As measured, Li3Al2 (R-3m) has a = 4.508, c = 14.259 Å. HSEsol gives Li3Al2 [R-3m] an a-axis lattice constant of 4.415 Å and a cell parameter along the c axis of 14.113 Å.
DFT (PBE) gives CeCo3B2 [P6/mmm] a formation energy from the elements of -0.49 eV per atom.
Experiment gives HgF (I4/mmm) a = 3.67, c = 10.9 Å (D3_1 type). hybrid DFT (HSE06) predicts that HgF [I4/mmm] has an a-axis lattice constant of 3.834 Å and a cell parameter along the c axis of 10.865 Å.
Experiment gives YAl2 (Fd-3m) a bulk modulus of 80 GPa. PET-OMAD, Reuss's bound at 300 K, on a structure that the potential relaxed and DFT didn't gives cubic Laves phase YAl2 a bulk modulus B0 of 72 GPa.